Calculated properties

The (010) surface of CsCuHfSe3 [Cmcm] was studied in r²SCAN, where its surface energy equals 0.3 J/m². Within HSE06+D3, NaLi3B4C4 [P-3m1] is found to have a net magnetic moment of 0.0 μB per atom. Within r²SCAN, Pt4AgAu [P3m1] is found to have a calculated band gap of 0.0 eV. When Ca3SiO (Pnma) is measured, the band gap is 0.87 eV (powder, diffuse reflectance). Within HSE06, orthorhombic inverse perovskite Ca3SiO [Pnma] is found to have a calculated band gap of 0.6 eV. TaW2Pd [P4/nmm] was studied in r²SCAN, where its volume equals 16 Å³ per atom. In2SbSeS [P-3m1] was studied in HSE06, where its calculated least direct gap equals 0.53 eV and its calculated band gap with spin-orbit coupling equals 0.23 eV. Within HSE06, Zn2I3F [Cmc21] is found to have a formation energy of -1.1 eV per atom. Within r²SCAN, B5C3N4 [R-3m] is found to have a formation energy of -0.8 eV per atom. Sr7Si21N32 [Pm] was studied in HSE06, where its calculated band gap equals 3.0 eV. Within r²SCAN, Ba3PtZrSe3S3 [Cc] is found to have a bulk modulus of 40 GPa. Within LDA, Cr2SnF8 [P-1] (compare: mixture) is found to have a volume in LDA of 12.61 Å³ per atom, a formation energy in LDA of -2.655 eV per atom and a largest moment on an atom in LDA of 2.23 μB. Within r²SCAN, Tc5Ge3 [I4/mcm] is found to have a density of 10.37 g/cm³, an energy above competing phases of 105 meV/atom, a cohesive energy of 5.40 eV/atom and a states at Fermi level of 0.92 per eV per atom. A neutral oxygen vacancy (V_O) in Sr6MgFe2WO14 [C2] (O-rich chemical potentials) was studied in r2SCAN+U, where its formation energy equals 0.8 eV. Within r²SCAN, the (130) surface of Li5Ag4AuSc6In4O20 [C2/m] is found to have an ionization potential of 5.3 eV. MnSiO3 [C2/c] was studied in HSE06, where its net magnetic moment equals 0.0 μB per atom. Ba7PdIr8F48 [P1] was studied in r²SCAN (remark: the magnetic order is undecided), where its net magnetic moment equals 0.1 μB per atom. Mg2CrO5 [C2/m] was studied in r²SCAN, where its net magnetic moment equals 0.0 μB per atom. AgZnGaS3 [Cm] was studied in HSE06, where its calculated least direct gap equals 2.03 eV. LaAc2BiO4Te2 [Cm] was studied in r2SCAN+rVV10, where its net magnetic moment equals 0.0 μB per atom. Within HSE06, Mg3(BO3)2 [Pnnm] is found to have a calculated band gap of 7.3 eV. Within r2SCAN+rVV10, Gd2YO3ClF2 [P-3m1] is found to have a bulk modulus of 69 GPa. Within r²SCAN, Y6ThIr6 [I4mm] is found to have a formation energy of -0.8 eV per atom. Sc2In2Zr2N3 [P-3m1] (non-spin-polarized) was studied in r²SCAN, where its formation energy equals -1.4 eV per atom. Within r²SCAN, the (210) surface of NbTcOsAl [F-43m] is found to have a surface energy of 2.9 J/m².